First-principles data

With HSE06, we obtain for SnSc2 (P63/mmc) an E_f of -0.59 eV atom⁻¹.
Calculations on Be5HgS3Se3 (P3m1) with GW (G0W0@r2SCAN) yield a calculated bandgap of 2.54 eV.
With r2SCAN, we obtain for Cu2SrBaAs2 (P-3m1) an average DOS within approximately ±0.2 eV of the Fermi level of 0.096 states/eV per atom.
Calculations on P2SSe2 (R-3m) (on the lattice of As2SSe2) with HSE06+D3 yield a calculated bandgap of 0.39 eV.
With r2SCAN, we obtain for AlAgS2 (P3m1) (biaxial ε∥ = -0.5%, (10-10) plane) an atomic volume of 18.2 Å3/atom. Experimentally, unstrained AlAgS2 (P3m1) has a volume of 18.14 Å³/atom (diffraction).
Calculations on Ag3InAu4Sr4 (P1) with PET-OMAD-S (machine-learned potential) yield an arithmetic mean of the Voigt and Reuss shear moduli of 17.65 GPa, a VRH-averaged elastic modulus E of 47.74 GPa, a maximum zone-centre phonon frequency ω_max of the modelled cell of 148.9 cm-1, an enthalpy of mixing ΔH_mix from the C2/m end members SrAuAg and SrAuIn of 8.805 meV per atom, a Poisson's ratio (Voigt–Reuss–Hill average) of 0.352 and an aggregate compressional wave velocity VP of 2.951 km s⁻¹.
Calculations on In3Ga3P4Sb2 (P3m1) with PBEsol yield an atomic volume of 25.5 Å3/atom.
Calculations on Zn2MgP2 (P-3m1) with PBEsol yield a bulk modulus B of 79 GPa.
With AM05, we obtain for Sc3Sb (Pm-3n) an atomic volume of 22.0 Å3/atom.
Calculations on CdPb2O2Cl2 (C2/m) with LDA yield an E_f of -1.41 eV atom⁻¹.
With HSE06, we obtain for PdCs2Br4 (I4/mmm) (fixed Rb2PdBr4 cell) a calculated minimum direct band gap of 2.860 eV.
Calculations on Sn2Ru2ZrHf (P-4m2) with PBEsol yield a lowest zone-center optical phonon frequency (negative if imaginary) of 47.05 cm-1.
With r2SCAN, we obtain for Pb4SSe2Te (C2/m) (remark: doubtful) a conduction-band effective mass of 0.16 m₀.
With r2SCAN, we obtain for W7Ge (Pm-3) an atomic volume of 15.8 Å3/atom.
With r2SCAN, we obtain for Ti2CuIn (P4/mmm) an average DOS within approximately ±0.2 eV of the Fermi level of 0.599 states/eV per atom, an average electron speed at the Fermi level of 4.216 10⁵ m/s, a spin polarization near the Fermi level of 24.80 % and a maximum spin magnetic moment on a single atom of 0.979 μ_B.
With r2SCAN, we obtain for Mg2Cd2ZnTe5 (Imm2) a hole conductivity effective mass (directional harmonic mean) of 0.338 m₀.
With PBEsol, we obtain for YB2C2 (P4/mbm) an intrinsic resistivity at 300 K of 15.0 μΩ cm.
Calculations on SrBa2Cl6 (P-62m) with PET-OMat-S (machine-learned potential) yield an atomic volume of 28.7 Å3/atom.
With r2SCANh, we obtain for Zn2MgTe3 (Cmc21) a calculated bandgap of 2.91 eV.
Calculations on GaIn3Se3S (Cm) with PET-MAD-S 1.6+D3(BJ) (machine-learned potential) yield a lowest zone-center optical phonon frequency (negative if imaginary) of 42.04 cm-1.
Calculations on CdBeGeS4 (I-4) with LDA yield a conduction-band effective mass of 0.24 m₀.
Calculations on Ni2RhSc (P4/mmm) (fixed ScRhPt2 cell) with r2SCAN yield an average DOS within approximately ±0.2 eV of the Fermi level of 0.736 states/eV per atom, an average electron speed at the Fermi level of 3.336 10⁵ m/s, a spin polarization near the Fermi level of -51.21 % and a maximum spin magnetic moment on a single atom of 0.621 μ_B.
Calculations on Ag2BeI2Br2 (Fmm2) with PET-OMAD-S (machine-learned potential) yield an atomic volume of 30.6 Å3/atom.
With r2SCAN+D3(BJ)-ATM, we obtain for Zn2HfO4 (C2/m) (+1% biaxial strain in the (010) plane, other dimensions held) a strain energy per atom of 2.173 meV per atom and an average of the two in-plane principal stresses (tension taken as positive) of 2.779 GPa.
Calculations on MnCrNb2 (Fm-3m) (-1% axial strain in the [001] direction) with HISS yield an average DOS within approximately ±0.2 eV of the Fermi level of 0.484 states/eV per atom, an average electron speed at the Fermi level of 6.043 10⁵ m/s, a strain energy per atom of 1.989 meV per atom and a uniaxial stress (tension positive) of -4.313 GPa.
Calculations on AuCaSi3 (I4mm) with PBEsol yield a bulk modulus B of 96 GPa.
Calculations on HgNaCsS2 (I-4m2) with HSE06 yield an E_f of -0.88 eV atom⁻¹.
Calculations on ordered In0.5Ga0.5Sb (P3m1) with r2SCAN yield a lowest zone-center optical phonon frequency (negative if imaginary) of 35.91 cm-1, a lattice thermal conductivity at 300 K, averaged over x, y and z of 12.86 W m-1 K-1, an in-plane (⊥ c) lattice thermal conductivity at 300 K of 13.53 W m-1 K-1, a κL along the c axis at 300 K of 11.53 W m-1 K-1 and an average lattice thermal conductivity of the isotopically pure crystal at 300 K of 13.00 W m-1 K-1. As measured, In0.5Ga0.5Sb (alloy, F-43m) has a thermal conductivity of 0.053 W/(cm K), or 5.3 W/(m K) (polycrystal, 300 K).
Calculations on CaZn2SeO6 (R-3) (on the lattice of CaZn2TeO6) with GAM yield a ⟨ε∞⟩ of 4.008, an orientationally averaged refractive index in the long-wavelength limit of 2.002 and a birefringence (ne − no) of -0.168.
With GW (G0W0@HSE06), we obtain for SnRhTa (F-43m) a calculated minimum direct band gap of 2.016 eV.
With PBEsol, we obtain for Cd2CaC3N6 (C2/m) (remark: doubtful: it relaxed to a cell whose proportions differ from the given one's by over 8%) an aggregate compressional wave velocity VP of 5.466 km s⁻¹, a vt (polycrystal) of 2.357 km s⁻¹ and a θD from the mean sound velocity of 333.4 K.
Calculations on ordered Mg0.4Zn0.6O (Imm2) with PBEsol yield a bulk modulus B of 134 GPa.